DFT results

With PBE, we obtain for fcc Ni a density of states within about 0.2 eV of the Fermi energy of 1.660 states/eV per atom, a mean carrier speed at the Fermi energy of 2.860 10⁵ m/s, a spin polarization around the Fermi energy of -79.17 %, a G_VRH of 96.13 GPa, a Young's modulus E in the Hill approximation of 248.6 GPa and a C11 of 280.7 GPa. In the lab, it shows a shear modulus of 76 GPa (fcc), a Young's modulus of 215 GPa (fcc) and a C11 of 246.5 GPa (cubic, single crystal, 298 K).

With SCAN, we obtain for WC-type MoN (P-6m2) a density of states within about 0.2 eV of the Fermi energy of 0.523 states/eV per atom and a mean carrier speed at the Fermi energy of 6.575 10⁵ m/s.

With PBEsol, we obtain for Ni1 Pt1 Rh6 (P-6m2) (at the lattice parameters of Co6PtNi) a density of states within about 0.2 eV of the Fermi energy of 1.480 states/eV per atom.

With PBE, we obtain for Cr1 Na1 S4 W1 (P2/m) a density of states within about 0.2 eV of the Fermi energy of 0.272 states/eV per atom, a spin polarization around the Fermi energy of -46.94 % and a maximum atom-resolved spin moment of 2.300 μB.

Calculations on Fe1 O1 (Fm-3m) (relaxed from the rocksalt structure) with SCAN yield a density of states within about 0.2 eV of the Fermi energy of 0.593 states/eV per atom, a mean carrier speed at the Fermi energy of 3.371 10⁵ m/s, a spin polarization around the Fermi energy of -99.92 % and a maximum atom-resolved spin moment of 3.678 μB. When it is measured, the ordered moment is 4.03 μB (for Fe, for the composition Fe₀.₉₉O, at 8 K, by neutron diffraction, on a powder).

Calculations on Ti4C3N (Pm-3m) (+1.6% biaxial strain in the (001) plane) with PBE yield a density of states within about 0.2 eV of the Fermi energy of 0.232 states/eV per atom, an elastic strain energy of 8.824 meV/atom and a mean biaxial stress (tension positive) of 8.630 GPa.

With PBEsol, we obtain for Be2 C2 Ta1 V1 (P-6m2) ((10-10) biaxial strain, ε = +1.5%) a density of states within about 0.2 eV of the Fermi energy of 0.493 states/eV per atom, an elastic strain energy of 5.440 meV/atom and a mean biaxial stress (tension positive) of 7.222 GPa.

Calculations on LuAuGe (P63mc) with MS2 (remark: doubtful) yield a density of states within about 0.2 eV of the Fermi energy of 0.142 states/eV per atom.

With LDA (VWN), we obtain for Co1 Mn1 Pd1 Pt1 (P4mm) (remark: not the ground state) a density of states within about 0.2 eV of the Fermi energy of 1.030 states/eV per atom, a mean carrier speed at the Fermi energy of 2.814 10⁵ m/s, a spin polarization around the Fermi energy of -54.16 % and a maximum atom-resolved spin moment of 3.548 μB.

With PBEsol, we obtain for B2 CoAl a density of states within about 0.2 eV of the Fermi energy of 0.420 states/eV per atom and a mean carrier speed at the Fermi energy of 3.201 10⁵ m/s.

With PBEsol, we obtain for Ge2 Pb1 Si1 (P-4m2) (under uniaxial strain of +2.4% in the [100] direction, other dimensions fixed) (remark: doubtful) a density of states within about 0.2 eV of the Fermi energy of 0.105 states/eV per atom.

With rev-vdW-DF2, we obtain for ordered Zr0.5Ti0.5Ge (R-3m) (uniaxial strain ε = +1.6% along [0001]) a density of states within about 0.2 eV of the Fermi energy of 0.288 states/eV per atom, a mean carrier speed at the Fermi energy of 3.818 10⁵ m/s, an elastic strain energy of 0.743 meV/atom and a tension-positive uniaxial stress of 0.678 GPa.